Al$_2$Ba$_3$O$_9$Sn (P$\bar{3}$m1) / GGA-PBEsol / atomic volume 12.5 Å³ per atom
Cu5Sn (R32) / r²SCAN / atomic volume 13.2 Å³ per atom
Si$_2$Zr (P2$_1$/m) / HISS / atomic volume 16.4 Å³ per atom; vs observed: Si2Zr (Cmcm): volume 16.71 Å³/atom (diffraction)
La$_2$NiO$_6$Zn (R$\bar{3}$) / r²SCAN / atomic volume 11.5 Å³ per atom
FLa$_2$NSe (C2/m) / GGA-PBEsol / atomic volume 21.4 Å³ per atom
Al$_6$Co$_3$NiW$_6$ (P$\bar{6}$) / SevenNet-0 (machine-learned potential) / atomic volume 14.5 Å³ per atom
Cu$_2$LaO$_4$Y (P$\bar{3}$m1) / HSE06 / atomic volume 16.7 Å³ per atom
AuCu$_3$V$_2$ (Pm) / GGA-PBEsol / atomic volume 13.0 Å³ per atom
MgRh$_2$Si$_2$Y (C2/m) / r²SCAN / atomic volume 16.8 Å³ per atom
PdIn2 (I4/mcm) / GGA-PBEsol / atomic volume 20.0 Å³ per atom
O$_3$SnSr (Cmcm) / r²SCAN / atomic volume 13.2 Å³ per atom; vs observed: O3SnSr (Pnma): volume 13.13 Å³/atom (diffraction)
N$_3$Y$_2$Zr (P$\bar{3}$m1) / PET-OMat-S (machine-learned potential) / atomic volume 13.7 Å³ per atom